Computed values

crystal	space group	system	measured	method	remark	result
Al$_{2}$GaInN$_{3}$Sb	Pm	-	-	HSE06	-	lowest q = 0 optical phonon frequency ν$_{opt}$ (minus sign if imaginary) -25.63 cm-1
AgAl$_{3}$Ge$_{2}$Y$_{3}$	P$\bar{6}$2m	-	-	PBEsol	without LO-TO splitting	highest-frequency Γ mode without LO–TO splitting 294 cm-1
HfRu$_{6}$Ta	P4/mmm	-	-	PBEsol	-	electron-phonon resistivity at 300 K 21.4 micro-ohm cm
Li$_{3}$NaS$_{4}$Ti	P$\bar{4}$3m	-	-	r²SCAN	-	lowest q = 0 optical phonon frequency ν$_{opt}$ (minus sign if imaginary) 109.8 cm-1; average high-frequency dielectric constant 3.399; polarization-averaged long-wavelength refractive index 1.843; linear birefringence (e-ray index minus o-ray index) 0.000
Pt$_{2}$Ta$_{5}$V	P$\bar{4}$m2	-	-	PBEsol	-	lowest q = 0 optical phonon frequency ν$_{opt}$ (minus sign if imaginary) 66.75 cm-1
Sr2Ag4Ga2SnSi	C2	-	-	PBEsol	doubtful: it relaxed to a cell whose proportions differ from the given one's by over 8%	electronic density of states near the Fermi level (within about 0.4 eV) 0.407 states/eV per atom; highest Γ-point phonon frequency of the simulation cell 254.5 cm-1; E$_{mix}$ (ref. SrAg$_{2}$GaSn and SrAg$_{2}$GaSi, both Imm2) -3.837 meV per atom
S$_{3}$TeV$_{2}$	P3m1	-	-	PBEsol	-	magnetic moment per atom 0.32 μB per atom
O$_{2}$Ti-II	-	-	O2Ti (P42/mnm): volume 10.39 Å³/atom (diffraction)	CHGNet 0.3.0 (machine-learned potential)	-	volume per atom 10.6 A^3/atom
Hg$_{3}$S$_{5}$Zn$_{2}$	R3m	-	-	PBEsol	-	ρ 6.510 g/cc; average nearest-neighbour interatomic distance 2.415 angstrom; length of lattice vector a 3.986 angstrom; lattice parameter c 49.65 angstrom; mean bond length between the S site and its 4 nearest neighbours 2.459 angstrom
Ba$_{4}$SSe$_{3}$	Cmmm	+2.4% equibiaxial strain in (100), other strain components zero	-	r²SCAN	-	average nearest-neighbour interatomic distance 3.328 angstrom; shortest Ba nearest-neighbour distance 3.302 angstrom; distance from barium to the furthest atom in its first coordination sphere 3.411 angstrom
Li3Cu	Fm-3m	-	-	r²SCAN	-	volume per atom 15.1 A^3/atom
HgMgS$_{2}$	P3m1	-	-	PBEsol	-	E$_{f}$ -0.79 eV per atom
F$_{6}$IrNaTl$_{2}$	Fm$\bar{3}$m	-	-	PBEsol	-	Hill-averaged shear modulus G$_{H}$ 17.08 GPa; aggregate Young's modulus Y (VRH) 46.07 GPa; stiffness matrix element C11 95.40 GPa; stiffness matrix element C12 28.37 GPa; stiffness matrix element C44 10.49 GPa
MgBi2HfO6	R3	-	-	PBEsol	-	volume per atom 13.4 A^3/atom
cubic inverse perovskite GeOSr$_{3}$	-	-	-	HSE06	-	E$_{f}$ -1.45 eV per atom
HgCd4Se5	R3m	-	-	PET-MAD-S 1.6 (machine-learned potential)	-	volume per atom 29.0 A^3/atom
AlN$_{3}$Sc$_{2}$	P$\bar{3}$m1	-	-	PET-OMat-S (machine-learned potential)	-	volume per atom 10.5 A^3/atom
Sn5GeSi3C3	Cm	-1% biaxial strain in the (010) plane	-	CHGNet 0.3.0 (machine-learned potential)	-	energy difference ΔE with respect to the unstrained lattice 1.357 meV per atom; mean in-plane stress σ$_{∥}$ (positive = tensile) -1.219 GPa
Rb2AlF6	P-3m1	-	-	PBEsol	-	electronic density of states near the Fermi level (within about 0.2 eV) 1.613 states/eV per atom; Hill-averaged shear modulus G$_{H}$ 11.18 GPa; aggregate Young's modulus Y (VRH) 29.30 GPa; stiffness matrix element C11 48.08 GPa; stiffness matrix element C12 20.23 GPa; stiffness matrix element C13 16.79 GPa
AgAuLaSi$_{2}$	F222	-	-	PBEsol	-	electronic density of states near the Fermi level (within about 0.4 eV) 0.256 states/eV per atom; highest Γ-point phonon frequency of the simulation cell 424.5 cm-1; E$_{mix}$ (ref. LaAg$_{2}$Si$_{2}$ and LaAu$_{2}$Si$_{2}$, both I4/mmm) -12.88 meV per atom
Sn2ZrS3Se3	P3m1	at 2 GPa	-	GW (G₀W₀@HSE06)	-	calculated electronic band gap 1.40 eV
AuCu$_{4}$Hf	F$\bar{4}$3m	+2% biaxial strain parallel to (001)	-	r²SCAN	-	lowest q = 0 optical phonon frequency ν$_{opt}$ (minus sign if imaginary) 91.59 cm-1
S$_{2}$Se$_{4}$Zr$_{3}$	R3	uniaxial [0001] strain of +2%	-	GFN1-xTB (tight binding)	doubtful: it relaxed to a cell whose proportions differ from the given one's by over 8%	energy difference ΔE with respect to the unstrained lattice 1.248 meV per atom; uniaxial stress (+ tensile, − compressive) 0.842 GPa
GeInY$_{2}$	Amm2	with the lattice vectors of La$_{2}$InGe	-	HSE03+SOC	-	calculated electronic band gap 0.00 eV